Computed values

Formula & Space group & Method & Remark & Result & lab value \\
\hline
tetragonal CoYC(101) slab & P4_2/mmc & PET-MAD & - & NH3 dissociation TS energy from a machine-learning potential on structures it optimized -0.48 eV; MLIP molecular adsorption energy of NH3 (MLIP-relaxed structures) -1.14 eV; dissociative adsorption energy of NH3 with fragments on neighboring sites, relaxed and evaluated with a machine-learned potential -1.89 eV & - \\
trigonal Ni4Y4I & P-3m1 & r2SCAN+rVV10 & the magnetic order is undecided & largest local moment 0.36 μ_B; μ_0M_s 0.00 T; absolute spin polarisation at the Fermi level 0.0 %; energy advantage of parallel spin alignment over the best alternative arrangement -1.8 meV per magnetic atom & - \\
orthorhombic Pt2YSi(101) slab & Pnma & RPBE & - & DFT-RPBE adsorption energy E_ads of C 2.76 eV; RPBE-calculated adsorption energy E_ads for CH3 0.16 eV; ΔE(*C) − ΔE(*CH3) (GGA-RPBE) 2.59 eV & - \\
B20 RhSi(100) slab & - & PET-MAD, on a structure that it relaxed and DFT didn't & - & COOH adsorption energy from relaxation with a machine-learned potential -1.41 eV; HCOO adsorption energy from relaxation with a machine-learned potential -2.10 eV; MLFF-predicted Ead of COOH minus that of HCOO on the MLFF-relaxed structure 0.69 eV & - \\
H-form Si-AlAsO4 (ATO) & - & r2SCAN-D4 geometry with tabulated atomic radii & - & PLD 4.3 Å & - \\
YBiO2Cl2 & P4mm & r²SCAN & - & mean atomic volume 17.8 A^3/atom & - \\
cubic BaRaLi2H6 & Fm-3m & HSE06 & - & calculated bandgap 3.33 eV & - \\
In4PAs3 on Al3GaSb4 at +0% strain, cation first, with Ge–Ge pairs & - & PBEsol & - & magnitude of the barrier strain 1.85 % & - \\
trigonal Pt3IrBa4(0001) slab & P-3m1 & r²SCAN & - & surface formation energy 0.73 J/m^2 & - \\
ThBi & Pm-3m & r²SCAN & - & magnetic moment 0.39 Bohr magnetons per atom & - \\
Si primary knock-on atom in Si under −1% strain & - & PBEsol with the dimer method & - & activation energy Ea for return to the lattice site 0.845 eV & - \\
tetragonal ThOTe & P4/nmm & LDA & - & mean atomic volume 20.6 A^3/atom & volume = 21.47 Å³/atom (diffraction) \\